Computed values

crystal	space group	system	measured	functional	remark	result
MgZnGe2O6	R3	-	-	PBE	-	hole eff. mass (directional harmonic avg.) 2.029 m_e
PdPt3	P4/mmm	-	-	PBE	-	DOS near EF (about ±0.2 eV) 1.756 states/eV per atom; mean Fermi speed 3.313 10⁵ m/s
wurtzite gallium(III) phosphide	P63mc	-	GaP (cubic, F-43m): electronic permittivity = 8.8	PBE	doubtful	mean high-frequency relative permittivity 10.36
ordered PbS0.25Se0.75	I4/mmm	-	-	r2SCAN	-	ΔHf -0.7 eV atom⁻¹
ordered Sn0.5Si0.5O2	Cmmm	+0.8% biaxial strain in the (001) plane	-	r2SCAN+D3(BJ)	-	strain energy Es 1.495 meV per atom; avg. in-plane stress (+ = tension) 3.647 GPa
4H diamond (carbon)	-	-	C (Fd-3m): volume = 5.67 Å³/atom (323 K, diffraction)	PET-OMat-S (machine-learned potential)	-	volume per atom 6 Å3/atom
AuSn8Sb	C222	+2.25% biaxial strain in the (001) plane	-	PBE	-	theoretical energy band gap 0.0 eV
CoNi2Cu3Sn2	Pm	-3% uniaxial strain along [100]	-	r2SCAN	-	volume per atom 13 Å3/atom
Ga2AlSb3	Imm2	at 3 GPa	-	PBE0@PBE	-	theoretical smallest direct gap 1.861 eV
WC-type niobium mononitride	-	-	-	PBE	without LO-TO splitting	highest optical phonon frequency at Γ 520 cm^-1
NbTaC2	P4/mmm	-	-	r2SCAN	-	DOS near EF (about ±0.2 eV) 0.331 states/eV per atom; mean Fermi speed 8.878 10⁵ m/s
SnGeHf2O8	Cmm2	at 6 GPa	-	r2SCAN	-	conduction-band effective mass 0.46 m_e
ZrTa2C3	C2/m	C2/m order with 44% unlike pairs	-	PET-MAD-S 1.6 (machine-learned potential)	-	ΔHf -0.9 eV atom⁻¹
Sr2ZrTiO6	I4/m	-	-	HSE06	-	theoretical energy band gap 4.2 eV
HfGeO4 (hafnium germanate)	C2/m	-	HfGeO4 (I41/a): bulk modulus = 242 GPa (high-pressure angle-dispersive powder X-ray diffraction)	PBEsol	-	K0 150 GPa
ordered Mg0.25Zn0.75O	P3m1	-0.8% biaxial strain in the (0001) plane	-	rigid-ion Morse (force field)	-	volume per atom 12 Å3/atom